When YVO3 (Pnma) is measured, the ordered moment is 1.6 μB (distorted perovskite, below 71 K, for V, neutron scattering). r2SCAN+rVV10 gives perovskite YVO₃ (Pnma, orthorhombic) a largest atom-resolved magnetic moment of 1.50 μB, a volume magnetization μ_0M of 0.42 T and a lowest energy among non-FM spin configurations, referenced to FM of 1 meV per magnetic atom. r2SCAN+U predicts that FeGe₂AsO₈ (Immm, orthorhombic) has a density of 5.82 g/cm^3 and an energy above the convex hull of competing phases of 48 meV atom⁻¹. DFT-r2SCAN gives VPS3 (Cmc21) an E_f of -0.79 eV per atom. r2SCAN+rVV10 gives La4PI5 (Pmmn) a density of 5.49 g/cm^3, an energy above the convex hull of competing phases of -10 meV atom⁻¹, a cohesive energy of 4.48 eV per atom and a total DOS at the Fermi energy of 0.27 per eV per atom. DFT-PBE gives GaCr₄Se₈ (F4̄3m, cubic) a density of 5.29 g/cm^3, an energy above the convex hull of competing phases of 3 meV atom⁻¹, a cohesive energy of 3.62 eV per atom and a total DOS at the Fermi energy of 0.78 per eV per atom. r2SCAN+rVV10 gives BaNi2Ge2 (C2/m) an E_f of -0.52 eV per atom. DFT-r2SCAN gives ordered Na₀.₅Li₀.₅ReO₄ (C2, monoclinic) a density of 5.39 g/cm^3 and a cohesive energy of 5.33 eV per atom. DFT-r2SCAN predicts that SrThB₄C₄ (P4/m, tetragonal) (no spin) has an average volume per atom of 11.4 Å³/atom. DFT-r2SCAN predicts that K₃Sr₂IrO₆ (C2/m, monoclinic) has an E_f of -1.88 eV per atom. DFT-PBE gives Ag₂F₉ (P321, trigonal) an E_f of -0.66 eV per atom. r2SCAN+rVV10 predicts that Cs2La3SbTe4 (R-3m) has an E_f of -1.71 eV per atom. DFT-PBE gives Cs2CrZrN4 (I-4) an average volume per atom of 20.7 Å³/atom. DFT-HSE06 gives Ba₃PtS₅ (P6₃/mcm, hexagonal) a calculated smallest direct gap of 0.99 eV. Experimentally, Li2NiW2O8 (P-1) has a volume of 10.34 Å³/atom (diffraction). DFT-r2SCAN predicts that Li2NiW2O8 (P-1) has an average volume per atom of 10.2 Å³/atom. r2SCAN+U predicts that KCoIO₆ (Imma, orthorhombic) has a magnetic moment of 0.00 μB per atom. r2SCAN+U gives NaFeO₃ (R3̄, rhombohedral) an E_f of -1.36 eV per atom. HSE06 under pressure (with PBEsol's cells and pressures) gives CsNa₂Pb₂Cl₇ (I4/mmm, tetragonal) a HSE06 volume deformation potential of the minimum direct band gap of 2.27 eV. DFT-HSE06 gives CaAl₂O(BO₃)₂ (R3̄c, rhombohedral) a calculated smallest direct gap of 6.58 eV, a density of 2.41 g/cm^3 and an energy above the convex hull of competing phases of 5 meV atom⁻¹. G₀W₀@r2SCAN (with r2SCAN's spin-orbit coupling added) predicts that Lu₃SeSF₅ (P6₃mc, hexagonal) has a calculated direct bandgap E_g,dir (G0W0 with SOC) of 3.96 eV and a lowest direct bandgap relative to the fundamental bandgap (one-shot GW with spin-orbit interaction) of 0.00 eV. Experiment gives LiPN2 (I-42d) a volume of 9.31 Å³/atom (diffraction). DFT-r2SCAN gives chalcopyrite-type LiPN₂ an average volume per atom of 9.3 Å³/atom. PBEsol+DMFT at 600 K predicts that CaLaTi₂O₆ (R32, rhombohedral) has a magnetic-ion contribution to the states at the poorer edge of the DMFT gap (0 if there is no gap or a wide band sets it) of 0.0 %. r2SCAN+rVV10 predicts that CsOsO₃F₃ (R3̄m, rhombohedral) has a density of 4.86 g/cm^3, an energy above the convex hull of competing phases of 30 meV atom⁻¹ and a cohesive energy of 4.43 eV per atom. DFT-r2SCAN predicts that Fe₇Ir₈ (P3̄m1, trigonal) has an E_f of -0.11 eV per atom. r2SCAN+rVV10 predicts that Zr₂AlN MAX phase has a density of 5.69 g/cm^3, an energy above the convex hull of competing phases of 55 meV atom⁻¹, a cohesive energy of 6.36 eV per atom and a total DOS at the Fermi energy of 0.37 per eV per atom.